First-principles data

HfMn6Sn4As2 in P6/mmm by r²SCAN → formation energy -0.18 eV/atom
CoAs2O4 in P21 by r²SCAN+U → formation energy -1.35 eV/atom
CsAu in Fm-3m by GGA-PBE → formation energy -0.31 eV/atom
farringtonite-type Co3(PO4)2 in P21/c by r²SCAN+U → formation energy -2.04 eV/atom
TlAg5S4 in Cmc21 by GGA-PBE → formation energy -0.02 eV/atom
PtAu in P4/mmm by r²SCAN → formation energy 0.02 eV/atom
HgBeF4 in Fddd by r²SCAN+rVV10 → formation energy -2.57 eV/atom
LuTaO4 in P212121, without spin polarization by r²SCAN → formation energy -3.43 eV/atom
Cr in Im-3m by GGA-PBE → formation energy 0.00 eV/atom
CsEuF3 in Pm-3m by r²SCAN → formation energy -3.58 eV/atom
scheelite LuCrO4 by r²SCAN → formation energy -2.79 eV/atom
Ta5Os2Cu in I4/mmm by GGA-PBE → formation energy -0.18 eV/atom
CuFe2O4 in Cm by r²SCAN → formation energy -1.34 eV/atom; vs measured: CuFe2O4 (phase not stated): formation enthalpy = -230.69 kcal/mol (single crystal, 298 K)
RbBrCl in I4/mmm by r²SCAN+rVV10 → formation energy -1.53 eV/atom
MnCo2PtN in P4/mmm by r²SCAN → formation energy -0.28 eV/atom
Mn2Ni4CuSb in I4/mmm by r²SCAN → formation energy -0.12 eV/atom
Li2CrO4 in Fd-3m by r²SCAN+U → formation energy -2.06 eV/atom; vs measured: Li2CrO4 (R-3): formation enthalpy = -1389 kJ/mol, or -2.056 eV/atom (298.15 K, National Bureau of Standards evaluation of thermochemical measurements)
Cr2S3 in P-31c by r²SCAN → formation energy -1.04 eV/atom; vs measured: Cr2S3 (phase not stated): formation enthalpy = -110 kcal/mol, or -0.954 eV/atom (298 K)
KAlS2 in I-4 by r²SCAN+rVV10 → formation energy -1.44 eV/atom
K2SrWO5 in P4/nmm by r²SCAN → formation energy -2.46 eV/atom
KCuZnF6 in R-3m by r²SCAN → formation energy -2.30 eV/atom
LiMn2Ge in F-43m by r²SCAN → formation energy -0.23 eV/atom
K2Sr2W3O12 in C222 by r²SCAN → formation energy -2.62 eV/atom
NaLuSe2 in R-3m by HSEsol → formation energy -1.89 eV/atom
KSbCl6 in Fm-3m by r²SCAN+rVV10 → formation energy -1.20 eV/atom
MoOsIr in P21/m by r²SCAN → formation energy -0.24 eV/atom
AmAsS in P4/nmm by r²SCAN → formation energy -1.47 eV/atom
Heusler ScNi2Sn in Fm-3m by r²SCAN → formation energy -0.53 eV/atom
La6PdI10 in P-1, without spin polarization by r²SCAN+rVV10 → formation energy -1.51 eV/atom
Na3CuF6 in P21/c by GGA-PBE → formation energy -2.25 eV/atom
CsAsF6 in F-43m by HSE → formation energy -2.56 eV/atom
CsRbTe in F-43m by GGA-PBE → formation energy -1.02 eV/atom